Simulation summary

Calculations on ordered Zr0.5Ti0.5O2 (space group #119) with HSE yield a calculated widest gap near the Fermi level of 3.677 eV and a calculated gap between filled and empty levels of 3.677 eV. When Zr0.5Ti0.5O2 (alloy, Pbcn) is measured, the band gap is 3.65 eV (diffuse reflectance at room temperature).
With PBE+D3(BJ), we obtain for a substitutional phosphorus impurity at the selenium site (P_{Se}) (site 3 of 3) in ordered W0.75Mo0.25Se1.5Te0.5 (space group #25) (1 in 12) (remark: doubtful) a calculated widest gap near the Fermi level of 0.527 eV.
With r²SCAN+D3(BJ), we obtain for a substitutional zinc impurity at the antimony site (Zn_{Sb}) in rhombohedral antimony(III) iodide (12.5% Zn) a calculated widest gap near the Fermi level of 2.286 eV and a calculated gap between filled and empty levels of 0.000 eV. In experiments on undoped SbI3 (R-3), the band gap is 2.1 eV (single crystal, 295 K, optical absorption).
Calculations on a neutral missing potassium atom (v_{K}) (8-fold site) in NbK3O8 (space group #121) (24-atom cell) with GGA-PBEsol yield a calculated widest gap near the Fermi level of 2.634 eV and a calculated gap between filled and empty levels of 0.000 eV.
Calculations on a substitutional boron impurity at the gallium site (B_{Ga}) in ordered Ga0.25Al0.75N (space group #156) (1 in 4) with HSE03 yield a calculated widest gap near the Fermi level of 4.332 eV and a calculated gap between filled and empty levels of 4.332 eV. Experiment gives Ga0.25Al0.75N (alloy, wurtzite, P63mc) a band gap of 5.25 eV (film, 300 K, deep-UV photoluminescence).
With RPBE, we obtain for Al2SiO5 (space group #63) a calculated widest gap near the Fermi level of 5.854 eV and a calculated gap between filled and empty levels of 5.854 eV. When Al2SiO5 (Pnma) is measured, the band gap is 9.1 eV (single crystal, XPS valence edge plus core-level electron energy loss onset).
Calculations on cubic cadmium(II) telluride (space group #216) with HSE06@PBE yield a calculated widest gap near the Fermi level of 1.552 eV and a calculated gap between filled and empty levels of 1.552 eV. Measurements on it find a band gap of 1.5 eV (bulk).
Calculations on a neutral missing cesium atom (v_{Cs}) in hexagonal caesium magnesium chloride (30-atom cell) with HSE03 yield a calculated widest gap near the Fermi level of 6.108 eV, a calculated gap between filled and empty levels of 0.111 eV, a net spin moment of the cell of 1 μB and a largest spin moment on one atom of 0.058 μB. In experiments on undoped CsMgCl3 (P63/mmc), the band gap is 8.5 eV.
With TPSS, we obtain for 2H-moly disulfide (space group #194) a calculated widest gap near the Fermi level of 0.784 eV and a calculated gap between filled and empty levels of 0.784 eV.
Calculations on B2 KCl (space group Pm-3m) with HSE yield a calculated widest gap near the Fermi level of 6.394 eV and a calculated gap between filled and empty levels of 6.394 eV. As measured, KCl (Fm-3m) has a band gap of 8.7 eV (single crystal, direct).
With HSE06@PBE, we obtain for a neutral oxygen self-interstitial (O_{i}) in ordered Ga0.5Al1.5O3 (space group #146) (40-atom cell) a calculated widest gap near the Fermi level of 6.231 eV and a calculated gap between filled and empty levels of 6.231 eV. Experimentally, Ga0.5Al1.5O3 (alloy, R-3c) has a band gap of 7.88 eV (film, XPS energy-loss onset).
With HSE, we obtain for tetragonal strontium titanium trioxide (space group #140) a calculated widest gap near the Fermi level of 3.347 eV and a calculated gap between filled and empty levels of 3.347 eV. When it is measured, the band gap is 3.25 eV (perovskite, single crystal, 8 K, time-gated photoluminescence).
With GGA-PBEsol, we obtain for a substitutional nitrogen impurity at the oxygen site (N_{O}) (site 5 of 6) in YLa3O6 (space group #8) (8.33% N) a calculated widest gap near the Fermi level of 3.098 eV and a calculated gap between filled and empty levels of 0.161 eV.
With GGA-PBE, we obtain for 3R-CuLaO2 (under -1.5% of biaxial strain in the (0001) plane (on the ordered crystal's own axes)) a calculated widest gap near the Fermi level of 2.604 eV and a calculated gap between filled and empty levels of 2.604 eV.
Calculations on a substitutional carbon impurity at the nitrogen site (C_{N}) (site 4 of 8) in GeSi2N4 (space group #6) (6.25% C) with HSE06@PBE yield a calculated widest gap near the Fermi level of 2.863 eV, a calculated gap between filled and empty levels of 1.967 eV, a net spin moment of the cell of 1 μB and a largest spin moment on one atom of 0.234 μB.
Calculations on Sn2Rb2O3 (space group #166) with GGA-PBE yield a calculated widest gap near the Fermi level of 1.223 eV and a calculated gap between filled and empty levels of 1.223 eV.